First-principles data

With r2SCAN, we obtain for PdTe [F$\bar{4}$3m, cubic] (remark: doubtful) a mean Fermi velocity of 7.569 10⁵ m/s.
With WC, we obtain for YAgCuSn [F$\bar{4}$3m, cubic] (remark: doubtful) a mean Fermi velocity of 8.448 10⁵ m/s.
Calculations on ordered Ta$_{0.5}$Nb$_{0.5}$C [P$\bar{6}$m2, hexagonal] with optB88-vdW (remark: doubtful) yield a mean Fermi velocity of 4.420 10⁵ m/s.
With rMGGAC, we obtain for ordered Mg$_{0.5}$Zn$_{0.5}$Ag [P4/mmm, tetragonal] (remark: doubtful) a mean Fermi velocity of 12.58 10⁵ m/s.
With PBEsol, we obtain for AuPdIn$_2$ [P3m1, trigonal] (remark: doubtful) a mean Fermi velocity of 7.141 10⁵ m/s.
Calculations on TiS [P63/mmc] (at 3 GPa) with r2SCAN yield a mean Fermi velocity of 2.730 10⁵ m/s.
Calculations on alpha-Ta2C [P-3m1] with HSEsol (remark: doubtful) yield a mean Fermi velocity of 4.889 10⁵ m/s.
Calculations on MnTe [P63/mmc] with PBEsol yield a mean Fermi velocity of 3.037 10⁵ m/s and a largest spin moment on one atom of 3.573 μB. Measurements on it find an ordered moment of 4.62 μB (for Mn, at 2 K, by neutron diffraction, on a single crystal).
Calculations on MgIn [C2/m, monoclinic] with vdW-DF-cx (remark: doubtful) yield a mean Fermi velocity of 11.19 10⁵ m/s.
With WC, we obtain for InBi [P$\bar{6}$m2, hexagonal] (uniaxially strained by +2% along [0001]) a mean Fermi velocity of 9.311 10⁵ m/s.
With HSE06, we obtain for Sc2OsPd [P4/mmm] (remark: doubtful) a mean Fermi velocity of 5.747 10⁵ m/s.
With r2SCAN, we obtain for VAu [P4/mmm, tetragonal] (uniaxially strained by +3% along [001]) a mean Fermi velocity of 3.667 10⁵ m/s and an energy relative to the unstrained cell of 3.203 meV/atom.